Computed values

crystal	symmetry	case	method	remark	result	experiment
2H-YCuO2	P63/mmc	-1.5% biaxial strain in the (0001) plane	evGW0@r2SCAN	-	calculated smallest direct gap 4.376 eV; median energy of the optical transitions 8.883 eV	-
Sr4In2Zn6Sn3Ge5	Fmm2	-	PET-MAD-S 1.6 (machine-learned potential)	-	formation energy -0.38 eV per atom	-
MgVCo4Ga2	P4/mmm	-	PBEsol+DMFT	-	largest lasting moment of a d shell in the paramagnet 0.291 μB; largest instantaneous moment of a d shell 1.780 μB; mass enhancement of the quasiparticles 1.596	-
BaSr3Zr4O12	P-42m	-	HSE06 hybrid DFT	-	volume 14.1 Å³ per atom	-
MgPb3S3Se	R3m	-	revPBE0	-	calculated band gap 1.33 eV	-
Al2TeO6	P-31m	-	DFT (PBEsol)	-	elastic constant C13 154.1 GPa; elastic constant C33 393.4 GPa; elastic constant C44 204.2 GPa; Poisson's ratio (Hill average) 0.218; longitudinal speed of sound in a polycrystal 9.079 km/s; transverse speed of sound in a polycrystal 5.449 km/s	-
AgLi2PSe4	I-42m	-	HSE06 hybrid DFT	doubtful	mean electron effective mass 0.24 electron masses	-
Hf3Ta2Co2	C2/m	-	r2SCAN meta-GGA	-	density of states within about 0.2 eV of the Fermi level 0.761 states/eV per atom	-
Pb3Zn3SeTe5	Cm	-	N12	-	mean electron effective mass 0.26 electron masses	-
K2Ga2IBr5	P1	-	r2SCAN meta-GGA	-	static dielectric constant 11.8	-
ZnO	F-43m	+3.38% shear strain between [110] and [001]	r2SCAN meta-GGA	-	reflectance at 589 nm 12.97 %; refractive index at 589 nm 2.055; extinction coefficient at 589 nm 0.334; refractive index at 193 nm 2.006; extinction coefficient at 193 nm 0.389	unstrained ZnO (phase not stated): refractive index 1.99 (at 589 nm, single value)
ZnIn2GeN4	I-42m	-	DFT-LDA	-	volume 12.9 Å³ per atom	-
Sc4AsSe4	C2/m	-	DFT (PBEsol)	-	elastic Debye temperature 359.6 K	-
Ca2LuAgTe4	P2/m	-	PET-MAD-S 1.6 (machine-learned potential)	-	bulk modulus 47 GPa	-
Fe3Ni	Cmmm	-	HSE06 hybrid DFT	-	calculated band gap 0.00 eV	-
Mg2Ru2O7	Fd-3m	-	DFT-LDA	doubtful: it includes the strain energy of another functional's geometry	formation energy -1.84 eV per atom	-
Nb3BC3	Imm2	-	r2SCAN meta-GGA	-	density 7.279 g/cm³; mean distance to the nearest neighbour 1.958 Å; lattice constant a 3.000 Å; lattice constant b 3.094 Å; lattice constant c 16.00 Å; mean distance from the Nb site to its first shell of neighbours 2.523 Å	-
YRu2GeC	Cmcm	-	DFT (PBEsol)	-	calculated band gap 0.00 eV	-
NaFeF3	Cmcm	-	SevenNet-0 (machine-learned potential)	doubtful: it relaxed to a cell whose proportions differ from the given one's by over 8%	volume 12.4 Å³ per atom	volume 11.95 Å³/atom (300 K, diffraction)
MnPd5P	P4/mmm	-	r2SCAN meta-GGA	-	density of states within about 0.2 eV of the Fermi level 0.254 states/eV per atom; spin polarisation near the Fermi level 39.30 %; largest spin moment on one atom 4.186 μB	-
Al3Te2	R-3m	-	BEEF-vdW	-	density of states within about 0.2 eV of the Fermi level 0.316 states/eV per atom	-
Rb2SrZn2S4	C2/m	-	DFT (PBEsol)	-	shear modulus (Hill average) 16.81 GPa; Young's modulus (Hill average) 41.86 GPa; Poisson's ratio (Hill average) 0.245; longitudinal speed of sound in a polycrystal 3.663 km/s; transverse speed of sound in a polycrystal 2.128 km/s	-
TaTiW2	Fm-3m	-	DFT (PBEsol)	-	density of states within about 0.4 eV of the Fermi level 1.120 states/eV per atom	-
Heusler DyPd2Pb	-	-	MACE-MPA-0 (machine-learned potential)	-	formation energy -0.71 eV per atom	-